Simulation summary

intermetallic Sc2NiPt2 (#71) / r²SCAN / states at the Fermi level per eV per atom of its element (Sc 3d) 0.90 / states at the Fermi level per eV per atom of its element (Ni 3d) 1.25 / states at the Fermi level per eV per atom of its element (Pt 5d) 0.28
intermetallic TmAuAl (#62) / r²SCAN / formation energy -0.89 eV per atom
chromium iron cobalt silicide CrFeCoSi (#216) / r²SCAN / magnetisation 0.81 T / spin polarisation at Fermi level 100 %; vs experiment: CrFeCoSi (alloy, Fm-3m): saturation moment per atom = 0.705 μB (saturation magnetization)
intermetallic Mg2Au4Al3 (#64) / r²SCAN / computed band gap with spin-orbit coupling 0.00 eV